Computed values

Q: What does r2SCAN+U give for Zn3MnO4 [P-43m, #215]?
A: The cell volume per atom is 12.2 Å³/atom.

Task: estimate the r²SCAN result for Ca2Sc4SiS5 [P2/m, #10].
Answer: cell volume per atom 19.8 Å³/atom

Task: estimate the HSE06+D3 result for As4S4 [P21/c, #14].
Answer: cell volume per atom 23.1 Å³/atom
As measured, it has a volume of 25.11 Å³/atom (diffraction).

Q: What does r2SCAN+rVV10 give for Al3NbO6 [P63/mmc, #194]?
A: The cell volume per atom is 9.5 Å³/atom.

Q: What does r2SCAN+rVV10 give for SiAs4S4 [I-4, #82]?
A: The cell volume per atom is 24.8 Å³/atom.

Task: estimate the r²SCAN result for Sc3AsSe [P21/m].
Answer: cell volume per atom 21.8 Å³/atom

Task: estimate the r²SCAN result for TiOsSi6 [R-3, #148].
Answer: cell volume per atom 16.3 Å³/atom

Q: What does r²SCAN give for Ti2V2O9 [C2/c, #15]?
A: The cell volume per atom is 10.3 Å³/atom.

Task: estimate the r2SCAN+rVV10 result for Tl2CdSiS4 [I-42m, #121].
Answer: cell volume per atom 24.1 Å³/atom

Task: estimate the r²SCAN result for AgPa3N4S2 [R3m].
Answer: cell volume per atom 17.2 Å³/atom

Task: estimate the r²SCAN result for Sr6ScAl(BO3)6 [R-3, #148].
Answer: cell volume per atom 11.8 Å³/atom

Q: What does r²SCAN give for YTh2N [P63/mmc]?
A: The cell volume per atom is 26.6 Å³/atom.

Task: estimate the r²SCAN result for Sc3InTe6 [R3].
Answer: cell volume per atom 31.1 Å³/atom

Task: estimate the r2SCAN+rVV10 result for Hg2Zn3Se5 [Imm2, #44].
Answer: cell volume per atom 24.8 Å³/atom

Task: estimate the r²SCAN result for ZnPt3O7 [Pnma].
Answer: cell volume per atom 12.5 Å³/atom

Task: estimate the HSE result for Ba2SiO3(TeO3) [P212121, #19].
Answer: cell volume per atom 17.6 Å³/atom

Task: estimate the HSE result for Ba4Mg2B3C9O15N9 [P1, #1].
Answer: cell volume per atom 11.6 Å³/atom

Task: estimate the r²SCAN result for ThOs2 [Fd-3m].
Answer: cell volume per atom 19.0 Å³/atom
In the lab, ThOs2 (Fd-3m) shows a volume of 19.13 Å³/atom (diffraction).

Task: estimate the r2SCAN+U result for Ta3V5O20 [P1, #1].
Answer: cell volume per atom 13.9 Å³/atom

Q: What does r²SCAN give for Rb3KBa2Cu2 [P3, #143]?
A: The cell volume per atom is 63.6 Å³/atom.

Task: estimate the r2SCAN+rVV10 result for Be5Se4S [P-4m2].
Answer: cell volume per atom 16.5 Å³/atom

Task: estimate the r²SCAN result for TaBP2O9 [Cc].
Answer: cell volume per atom 12.2 Å³/atom

Q: What does r2SCAN+rVV10 give for BaAc3Co3NiC8 [P41, #76]?
A: The cell volume per atom is 14.6 Å³/atom.

Q: What does r²SCAN give for La7BiP3S3 [R3, #146]?
A: The cell volume per atom is 28.1 Å³/atom.

Q: What does r²SCAN give for luzonite-type InGa3N4?
A: The cell volume per atom is 12.3 Å³/atom.

Q: What does r²SCAN give for AlSbO4 [P21/c]?
A: The cell volume per atom is 10.3 Å³/atom.

Task: estimate the r²SCAN result for Zn3BeSe4 [R3m, #160].
Answer: cell volume per atom 21.4 Å³/atom

Task: estimate the r2SCAN+U result for Mg3NiO4 [P4/mmm, #123].
Answer: cell volume per atom 9.3 Å³/atom

Task: estimate the r²SCAN result for Sc8C3S5 [R-3m, #166].
Answer: cell volume per atom 15.8 Å³/atom

Task: estimate the HSEsol result for LiDy2NbO6 [R3].
Answer: cell volume per atom 12.4 Å³/atom

Task: estimate the r²SCAN result for MgAl2S4 [Imma, #74].
Answer: cell volume per atom 23.2 Å³/atom
Measurements on MgAl2S4 (Pnma) find a volume of 19.10 Å³/atom (diffraction).

Q: What does r²SCAN give for TaNbN2 [P-6, #174]?
A: The cell volume per atom is 11.4 Å³/atom.